When CePdN (space group P4/nmm) is calculated with r²SCAN, the volume is 18 Å³ per atom.
When CaIn₂ (space group P6₃/mmc, no. 194) is calculated with linear response in r2SCAN, the electron-phonon coupling λ is 0.11.
We ran r2SCAN+rVV10 on TaPt₂ (space group Cmcm, no. 63) and found that its density is 19.82 g/cm³, its energy above competing phases is -67 meV/atom, its cohesive energy is 7.68 eV/atom and its states at Fermi level is 0.34 per eV per atom.
When CsMgSb (space group P6₃/mmc, no. 194) is calculated with DD-RSH-CAM with spin-orbit coupling, the calculated excess of the least direct gap over the band gap by DD-RSH-CAM is 0.00 eV.
When KSbO2 (space group C2/c) is calculated with HSE, the calculated least direct gap is 2.93 eV.
When Ca₆Zn₃Ga₅ (space group Pmm2, no. 25) is calculated with r2SCAN+rVV10, the density is 3.98 g/cm³, the cohesive energy is 2.84 eV/atom and the states at Fermi level is 0.449 per eV per atom.
We ran r²SCAN on lithium calcium orthosilicate (Li₂CaSiO₄) (space group I-42m, no. 121) (temperature: 300) and found that its lattice thermal conductivity in its best direction at 300 K by the Boltzmann equation in r2SCAN is 8.94 W/(m K), its mean lattice thermal conductivity with one isotope of each element at 300 K by the Boltzmann equation in r2SCAN is 8.05 W/(m K), its share of the heat-carrying phonons' scattering that is by four-phonon collisions at 300 K by the Boltzmann equation in r2SCAN is 12 % and its free path beyond which half of the heat is carried at 300 K by the Boltzmann equation in r2SCAN is 21.2 nm.
We ran r²SCAN on CoMnO₄ (space group Cmmm, no. 65) and found that its energy of formation is -1.5 eV per atom.
We ran HSE on LiBF4 (space group I41/amd) and found that its calculated band gap is 11.7 eV.
We ran r²SCAN on SbAsTe₃ (space group P-3m1, no. 164) and found that its electron mass in the lightest direction is 0.12 mₑ, its electron mass in the heaviest direction is 0.21 mₑ, its density-of-states mass of the electrons is 0.67 mₑ, its electrons' distance to the next band at their edge is 0.44 eV, its electrons' least distance to the next band, among the states near their edge is 0.17 eV and its hole mass in the lightest direction is 0.33 mₑ.
We ran r²SCAN on CaBeGe (space group P4/nmm) and found that its share of sunlight that a flat surface absorbs is 59 %, its plasmonic quality −ε1/ε2 at 633 nm is 0.00, its reflectance at 633 nm is 40 % and its transmittance of daylight through a film 10 nm thick is 27 %.
We ran r²SCAN on CaPb₂O₃ (space group Immm, no. 71) and found that its volume is 16 Å³ per atom.
When PbNbS₂ (space group P-6m2, no. 187) is calculated with r²SCAN, the resistivity at 300 K of a square wire 8 nm wide in r2SCAN is 27.3 μΩ cm.
When Li₁₆Nd₅S₄Cl₂₃ (space group F-43m, no. 216) is calculated with r2SCAN+rVV10, the density is 2.76 g/cm³ and the energy above competing phases is 86 meV/atom.
We ran r²SCAN on Pt₂Zn (space group I4/mmm, no. 139) and found that its phonon-limited resistivity at 300 K along the best direction is 3.53 μΩ cm, its ratio of the highest to the lowest resistivity by direction is 1.89, its phonon-limited resistivity at 77 K by Ziman's formula in r2SCAN is 0.82 μΩ cm, its rise of the phonon-limited resistivity with temperature at 300 K in r2SCAN is 0.348 % per K, its Drude lifetime of the electrons at 300 K in r2SCAN is 20.1 fs and its plasma energy in r2SCAN is 7.62 eV.
When BAs (F-43m) is measured, the band gap is 1.82 eV (cubic (zinc blende), single crystal, 300 K, UV-visible absorption). When cubic boron monoarsenide is calculated with DD-RSH-CAM with spin-orbit coupling, the calculated band gap is 1.7 eV.
When ordered K₁.₅Na₀.₅BeF₄ (space group P-3m1, no. 164) is calculated with HSE, the calculated least direct gap is 9.49 eV.
We ran r²SCAN on CoBeAl (space group P4/nmm, no. 129) and found that its spin polarisation of the current, negative for the minority spin is 0.0 %, its lowest plasma frequency of any direction is 2.65 eV, its highest plasma frequency of any direction is 3.66 eV, its resistivity times mean free path is 18.4 10⁻¹⁶ Ω m², its resistivity times mean free path, along the best axis is 14.2 10⁻¹⁶ Ω m² and its resistivity times mean free path, along the worst axis is 44.2 10⁻¹⁶ Ω m².
We ran r²SCAN on AlB2-type CaGa₂ and found that its spin polarisation of the current, negative for the minority spin is 0.0 %, its lowest plasma frequency of any direction is 4.34 eV, its highest plasma frequency of any direction is 4.56 eV, its resistivity times mean free path is 16.4 10⁻¹⁶ Ω m², its resistivity times mean free path, along the best axis is 15.9 10⁻¹⁶ Ω m² and its resistivity times mean free path, along the worst axis is 16.6 10⁻¹⁶ Ω m².
We ran HSE on Li₂GeTe₂ (space group P-3m1, no. 164) and found that its calculated least direct gap is 1.60 eV.
When TlInSeS (space group P6₃/mmc, no. 194) is calculated with r2SCAN+rVV10, the mean electron mass is 0.42 electron masses.
When Ca₃Pb (space group Pm-3m, no. 221) is calculated with r²SCAN, the net moment is 0.0 μB per atom.
When PtAuInSn (space group P3m1) is calculated with r²SCAN, the energy of formation is -0.4 eV per atom.
When LaCuCd (space group P-62m, no. 189) is calculated with r2SCAN with the coupling to phonons, the Sommerfeld coefficient γ in r2SCAN is 11.31 mJ/(mol K²).